Calculated properties

PBEsol predicts that a (10-10)-oriented slab of GaN (about 8 Å thick, with aluminum in place of the outermost gallium) has a calculated direct band gap of 1.890 eV. HSE06 gives a BiSb(11-20) slab (space group R3m, #160) (6.6 Å thick) (remark: doubtful: the step to a band edge, which was taken from another method's bands, may not hold here) a calculated direct band gap of 0.547 eV. PBE0@PBE predicts that a Sr3P4(010) slab (space group Fdd2, #43) (8.6 Å thick) has a calculated direct band gap of 2.402 eV. HSE06@PBE predicts that a two-dimensional structure of ordered In0.5Ga0.5Se (space group P6_3mc, #186) (number of layers: 3) has a calculated direct band gap of 1.424 eV. HSE06@PBE predicts that an ordered In0.5Ga0.25Al0.25N(010) slab (space group Cm, #8) (5.0 Å thick) has a calculated direct band gap of 1.594 eV. HSE06 predicts that a (100) film of InGaAs2 (about 12 Å thick ({11-20} on the underlying hexagonal axes), with Sb for the outermost As) has a calculated direct band gap of 1.659 eV. HSE06@PBE predicts that the (10-11) surface of CaZn2As2 (space group P-3m1) (6.4 Å film) has a calculated direct band gap of 1.628 eV. HSE06 predicts that the (110) surface of rock-salt SrO (space group Fm-3m) (7.2 Å film) has a calculated direct band gap of 2.892 eV. Experiment gives bulk SrO (NaCl structure, Fm-3m) a smallest direct gap of 5.79 eV (2 K, at X). HSE06@PBE predicts that ordered MoS1.5Te0.5 (space group Cm, #8) has a calculated direct band gap of 1.822 eV. LDA gives the (100) surface of rutile TiO2 (space group P42/mnm) (4.6 Å film) a calculated direct band gap of 3.209 eV. As measured, bulk TiO2 (rutile, P42/mnm) has a smallest direct gap of 3.2 eV. PBE0@PBE predicts that a two-dimensional structure of ordered W0.5Mo0.5O3 (space group Pmc2_1, #26) (number of layers: 2) has a calculated direct band gap of 3.869 eV. LDA gives a sheet of 3R-WS2 (space group R3m) (2 layers) a calculated direct band gap of 1.871 eV. In the lab, bulk WS2 (3R, R3m) shows a smallest direct gap of 2.06 eV (77 K, A exciton transition energy, exciton binding not added). PBE gives an AlInScN3(010) slab (space group Imm2, #44) (8.9 Å thick) a calculated direct band gap of 1.611 eV. PBE+D3(BJ) gives BiSbSTe2 (space group R3m) a calculated direct band gap of 0.484 eV. HSE06+D3(BJ) gives the (11-20) surface of B2AlAsSb2 (space group P3m1) (3.8 Å film) a calculated direct band gap of 1.937 eV. PBE gives a hexagonal diamond Si(0001) slab (space group P6_3/mmc, #194) (9.5-Å-thick slab passivated with hydrogen) a calculated direct band gap of 1.407 eV. In experiments on bulk Si (Fd-3m), the smallest direct gap is 3.5 eV (298 K, at zone centre). HSE06@PBE predicts that the (110) surface of ZnO (space group F-43m) (4.9 Å film) has a calculated direct band gap of 3.131 eV. Experimentally, bulk ZnO (zinc blende, F-43m) has a band gap of 3.27 eV. PBEsol predicts that the (100) surface of InGaN2 (space group Pmn21) (8.4 Å film) has a calculated direct band gap of 0.815 eV. When In0.5Ga0.5N (alloy, wurtzite, P63mc) is measured, the band gap is 1.75 eV (film, 295 K, optical absorption). PBE gives Au2O3 (space group Fdd2) a calculated direct band gap of 1.096 eV. HSE06 predicts that a TlCuSe2(110) slab (space group I-42d, #122) (6.2 Å thick) has a calculated direct band gap of 0.838 eV. HSE06@PBE gives a two-dimensional structure of α-GeSe (number of layers: 4) a calculated direct band gap of 1.386 eV. In experiments on GeSe (Pnma), the smallest direct gap is 1.52 eV (nanostructure, 4 layers, diffuse reflectance). r2SCAN predicts that a Cd2PCl(11-20) slab (space group P3m1, #156) (6.4 Å thick) has a calculated direct band gap of 1.440 eV. r2SCAN+D4 predicts that the (10-10) surface of wurtzite CdTe (space group P63mc) (4.0 Å film) has a calculated direct band gap of 2.165 eV. Experiment gives CdTe (P63mc) a band gap of 1.47 eV (film, UV-Vis absorption). HSE06+D3(BJ) predicts that Mg2BaSb2 (space group P-3m1, #164) has a calculated direct band gap of 2.103 eV.